Calculated properties

[DFT-r2SCAN] NaSrAs (space group P-62m, No. 189): volume = 27 Å³/atom [experiment: volume 27.04 Å³/atom (diffraction)]